First-principles data

Formula & Symmetry & Case & experimental value & Functional & Remark & Result \\
\hline
BiO₂ (bismuth dioxide) & C2/c, monoclinic & -1.5% biaxial strain in the (100) plane & unstrained BiO2 (C2/c): optical gap 2.0 eV (at an unstated temperature) & HSE06 hybrid DFT & - & calculated band gap Eg 2.58 eV \\
Cu₂CaSiSe₃Te & Cm, monoclinic & Cm order with 44% unlike pairs & - & B1WC & - & calculated band gap Eg 2.16 eV \\
YGe₂TaO₈ & I-4m2, tetragonal & +4.5% uniaxial strain along [001] & - & DFT (PBEsol) & doubtful & conduction-band effective mass 0.45 m_0 \\
C4H4GaI3N2 & P-1 & - & - & rVV10 & - & calculated minimum direct band gap 2.114 eV \\
AgTi₂ & I4/mmm, tetragonal & - & formation enthalpy -6.901 kJ/mol (powder, direct synthesis calorimetry) & RPA@PBEsol & doubtful: it includes the strain energy of another functional's geometry & ΔEf -0.08 eV atom⁻¹ \\
Hg2Zn2STe3 & R3m & - & - & r2SCAN meta-GGA & - & cell parameter a 4.356 Å; c 43.19 Å; calculated density 6.645 g/cm³; avg. NN distance rNN 2.624 Å \\
RuVHf₂ & P4/mmm, tetragonal & on the lattice of Hf2TaRu & - & DFT-LDA & - & calculated band gap Eg 0.00 eV \\
AgPd₂Ba₂ & C2/c, monoclinic & on the lattice of Sr2Pd2Ag & - & DFT (PBEsol) & - & bulk modulus B 73 GPa \\
In2AlN3 & Cm & - & - & MACE-MPA-0 (machine-learned potential) & - & ΔEf -0.40 eV atom⁻¹ \\
Al₃In₂N₃P₂ & R3m, rhombohedral & +3% uniaxial strain along [0001], other dimensions held & - & r2SCAN meta-GGA & - & avg. NN distance rNN 2.099 Å; shortest bond length from N to its first coordination sphere 1.918 Å; longest N–neighbour distance in the first coordination sphere 2.189 Å \\
Ta2MoAs6 & C222 & - & - & DFT (PBEsol) & - & volume per atom 16.6 A^3/atom \\
C10H12Cl2AgN4O2 & P-1 & at 3 GPa & - & DFT-LDA & - & calculated band gap Eg 0.00 eV \\